perovskite TaKO<sub>3</sub>, pressurized to 20 GPa by HSE06@PBE → theoretical E<sub>g</sub> (direct) 4.676 eV [measured: TaKO3 (Pm-3m) at ambient pressure: smallest direct gap = 4.15 eV (295 K, spectroscopic ellipsometry)]
tetragonal TiPbO<sub>3</sub> (P4mm, #99), pressurized to 5 GPa by GW (G₀W₀@PBE) → theoretical E<sub>g</sub> (direct) 3.476 eV
Ga<sub>3</sub>P<sub>2</sub>Sb (I-4m2, #119) by r²SCAN+rVV10 → theoretical E<sub>g</sub> (direct) 0.797 eV [measured: Ga3P2Sb (alloy, F-43m): band gap = 1.7 eV (film, spectroscopic ellipsometry)]
Al3AsSb2 (P3m1), +1.5% uniaxial strain along [0001] by GW (G₀W₀@LDA) → theoretical E<sub>g</sub> (direct) 0.744 eV
zinc-blende ZnSe (F-43m), +1.5% biaxial strain in the (001) plane, other dimensions held by AM05 → theoretical E<sub>g</sub> (direct) 1.221 eV [measured: unstrained ZnSe (F-43m): band gap = 2.82 eV]
NaCl-type CaTe by AM05 → theoretical E<sub>g</sub> (direct) 2.749 eV
rutile SnO<sub>2</sub>, -1.5% (001) biaxial strain by PBEsol+SOC → theoretical E<sub>g</sub> (direct) 1.043 eV [measured: SnO2 (P42/mnm): band gap = 3.7 eV (n-type)]
PtS (P4<sub>2</sub>/mmc, #131) by GGA-PBEsol → theoretical E<sub>g</sub> (direct) 0.520 eV [measured: band gap = 0.64 eV (thermal gap)]